First-principles data

Calculations on La2VOs2B2 (C2/c) with PBE yield a cell volume per atom of 16.9 Å³ per atom.

In the lab, Se (P3221) shows a volume of 27.10 Å³/atom (diffraction). Calculations on trigonal elemental selenium (P3₂21, no. 154) with PET-OMat-S+D3(BJ) (machine-learned potential) yield a cell volume per atom of 25.3 Å³ per atom.

In the lab, AgF (Fm-3m) shows a volume of 14.89 Å³/atom (diffraction). With PBE, we obtain for rock-salt silver monofluoride a cell volume per atom of 15.8 Å³ per atom.

Calculations on ScInN2 (R-3m) (at 4 GPa) with rev-vdW-DF2 yield a cell volume per atom of 11.8 Å³ per atom.

Calculations on CsKMgSe₂ (P4̄m2, no. 115) (at p = 4.5 GPa) with PBEsol yield a cell volume per atom of 29.3 Å³ per atom.

Calculations on Cd₂SnZnO₄ (Amm2, no. 38) (at p = 8 GPa) with MACE-MPA-0+D3(BJ) (machine-learned potential) yield a cell volume per atom of 12.9 Å³ per atom.

With PBEsol, we obtain for ScGe (scandium monogermanide) (Cmcm, no. 63) a cell volume per atom of 18.9 Å³ per atom.

In the lab, unstrained Ag3Sn (Pmmn) shows a volume of 18.49 Å³/atom (diffraction). Calculations on ε-Ag3Sn (Pmmn) (+1.2% biaxial strain in the (001) plane) with PBEsol yield a cell volume per atom of 18.3 Å³ per atom.

With PBE+D3(BJ), we obtain for SnMgO2 (Pm) (at 16 GPa) a cell volume per atom of 12.7 Å³ per atom.

With PBE, we obtain for PbSnSeTe (P4/mmm) (+1.2% biaxial strain in the (001) plane) a cell volume per atom of 32.4 Å³ per atom.

With AM05, we obtain for ZrGe₂SiO₈ (P3m1, no. 156) a cell volume per atom of 22.5 Å³ per atom.

With PBEsol, we obtain for GeSi₅ (P6̄m2, no. 187) a cell volume per atom of 20.4 Å³ per atom.

With PBEsol, we obtain for Ge₇Sn₃ (Imm2, no. 44) a cell volume per atom of 26.2 Å³ per atom.

Measurements on unstrained ZrGeO4 (I41/a) find a volume of 10.41 Å³/atom (diffraction). Calculations on ZrGeO4 (I41/a) (+2.4% biaxial strain in the (110) plane) with PBEsol yield a cell volume per atom of 10.7 Å³ per atom.

With PBE, we obtain for W₄MoCAs₄ (P3m1, no. 156) (-2.25% biaxial strain parallel to (112̄0)) a cell volume per atom of 14.7 Å³ per atom.

Calculations on Ta₃VSe₁₀ (Amm2, no. 38) (at p = 1.5 GPa) with PET-OMat-S+D3(BJ) (machine-learned potential) yield a cell volume per atom of 29.7 Å³ per atom.

With LDA, we obtain for GeBiSbSe₄ (I4̄m2, no. 119) a cell volume per atom of 25.7 Å³ per atom.

Experimentally, TiC (Fm-3m) has a volume of 10.13 Å³/atom (diffraction). With r2SCAN, we obtain for TiC (titanium monocarbide) (P6₃mc, no. 186) a cell volume per atom of 11.9 Å³ per atom.

With rev-vdW-DF2, we obtain for ReTe2 (R3m) a cell volume per atom of 26.0 Å³ per atom.

With PBEsol, we obtain for Pt₄S₅Se₃ (Cm, no. 8) a cell volume per atom of 21.6 Å³ per atom.

Calculations on Ge2ZrTiO6 (P4/mmm) (at 8 GPa) with PBEsol yield a cell volume per atom of 12.1 Å³ per atom.

Calculations on SiSn (Imm2) with PBEsol yield a cell volume per atom of 26.8 Å³ per atom.

With PET-OMAD-S+D3(BJ) (machine-learned potential), we obtain for Ga2AlAs3 (P3m1) a cell volume per atom of 22.1 Å³ per atom.

With PBE, we obtain for Ge₃Si₃N₈ (Pm, no. 6) (+0.8% biaxial strain parallel to (001)) a cell volume per atom of 11.7 Å³ per atom.